{"formula": "VSSe", "case": "2D slab, double layer, interlayer rotation 180°, Se–Se eclipsed across the interface", "xc": "revPBE", "calculated band gap [eV]": 0.00}
{"formula": "Hg₂Zn₂Se₂TeS", "sg": "P3m1, No. 156", "case": "1:1 superlattice", "xc": "DFT (PBEsol)", "calculated band gap [eV]": 0.00}
{"formula": "MoS₂", "case": "2D slab, bilayer, parallel stacking, S over S", "xc": "HSE03", "calculated band gap [eV]": 2.00}
{"formula": "InAlAsP", "sg": "Pmm2, No. 25", "xc": "TASK", "calculated band gap [eV]": 2.09}
{"formula": "WSeS", "sg": "P-6m2, No. 187", "case": "2:2 superlattice", "xc": "GW (G₀W₀@LDA)", "calculated band gap [eV]": 1.23, "measured": "WSeS (P3m1): optical gap = 1.9 eV (film, 1 layer, 0 K, photoluminescence)"}
{"formula": "NaAgCl₂", "sg": "P4/mmm, No. 123", "case": "1:1 superlattice", "xc": "DFT-LDA", "calculated band gap [eV]": 1.03}
{"formula": "CrPCl", "case": "sheet", "xc": "DFT-LDA", "calculated band gap [eV]": 0.61}
{"formula": "NaAgO", "sg": "P4/nmm", "case": "1 + 1 superlattice", "xc": "DFT (PBEsol)", "calculated band gap [eV]": 0.00}
{"formula": "AlGaSb₂", "sg": "P3m1, No. 156", "xc": "HSE06 hybrid DFT", "calculated band gap [eV]": 0.75}
{"formula": "BiTeF", "sg": "P6₃mc, No. 186", "xc": "GW (G₀W₀@PBE)", "remark": "doubtful: differences from other cells or methods may come from unequal k-meshes, smearings or other settings", "calculated band gap [eV]": 1.73}
{"formula": "CaCl2", "case": "sheet, two layers, turned 180°, Cl over Cl", "xc": "DFT (PBE)", "calculated band gap [eV]": 5.59}
{"formula": "HfZrCN", "sg": "Pm, No. 6", "case": "2:2 superlattice", "xc": "r2SCAN meta-GGA", "calculated band gap [eV]": 0.00}
{"formula": "Mg3Sn3S4Se2", "sg": "P2/m", "case": "1 + 1 superlattice", "xc": "HSE06 hybrid DFT", "calculated band gap [eV]": 0.00}
{"formula": "Mo₂W₂S₄Se₃Te", "sg": "Pm, No. 6", "case": "2:2 superlattice", "xc": "rSCAN", "calculated band gap [eV]": 0.59}
{"formula": "HfZrTi2N4", "sg": "P2/m", "case": "2 + 2 superlattice", "xc": "DFT-LDA", "calculated band gap [eV]": 0.00}
{"formula": "BaCdBiF", "sg": "P4/nmm, No. 129", "xc": "HSE06+D3(BJ)-ATM", "calculated band gap [eV]": 0.81}
{"formula": "cubic SrTiO₃", "sg": "Pm-3m, No. 221", "xc": "GW (G₀W₀@PBE)", "calculated band gap [eV]": 3.36, "measured": "band gap = 3.25 eV (perovskite, ellipsometry)"}
{"formula": "HfTiSi₂O₈", "sg": "Cmmm, No. 65", "case": "1:1 superlattice", "xc": "DFT (PBEsol)", "calculated band gap [eV]": 1.25}
{"formula": "SnPbGeSi", "sg": "Pmm2", "case": "1 + 1 superlattice", "xc": "SCAN", "calculated band gap [eV]": 0.00}
{"formula": "ZnO", "xc": "GW (G₀W₀@PBE)", "calculated band gap [eV]": 1.74, "measured": "band gap = 3.3 eV (adamantine, 300 K)"}
{"formula": "LiBiTiSnO6", "sg": "R3", "case": "1 + 1 superlattice", "xc": "r2SCAN meta-GGA", "calculated band gap [eV]": 2.63}
{"formula": "Zr₂SO", "sg": "P-6m2, No. 187", "xc": "DFT (PBE)", "calculated band gap [eV]": 0.00}
{"formula": "WMoNi₆", "sg": "P-6m2, No. 187", "xc": "revPBE", "calculated band gap [eV]": 0.00}
{"formula": "Co2Pd2Si3Ge", "sg": "Pm", "xc": "r2SCAN meta-GGA", "calculated band gap [eV]": 0.00}
{"formula": "BP", "case": "2D slab, two monolayers stacked with a 180° twist, boron over hollow sites", "xc": "DFT-LDA", "calculated band gap [eV]": 0.28}
{"formula": "Bi₂Se₃", "case": "2D slab", "xc": "TPSS", "calculated band gap [eV]": 1.01}
{"formula": "Mg3Sb2As2P2", "sg": "P-42m", "case": "2 + 2 superlattice", "xc": "r2SCAN+SOC", "calculated band gap [eV]": 0.00}
{"formula": "Si", "case": "2D slab, bilayer, parallel stacking, Si over Si", "xc": "rev-vdW-DF2", "calculated band gap [eV]": 0.00}
{"formula": "wurtzite AlSb", "xc": "HSE06 hybrid DFT", "calculated band gap [eV]": 1.60, "measured": "AlSb (phase not stated): band gap = 1.6 eV (indirect, approximate absorption edge, optical absorption)"}
{"formula": "GaAs", "xc": "HSE06@PBE", "calculated band gap [eV]": 1.22, "measured": "band gap = 1.4 eV (cubic, 298 K)"}
{"formula": "Co₂AgZn", "sg": "C2/m, No. 12", "xc": "DFT-LDA", "calculated band gap [eV]": 0.00}
{"formula": "MoTe₂", "case": "2D slab", "xc": "DFT (PBE)", "calculated band gap [eV]": 1.11}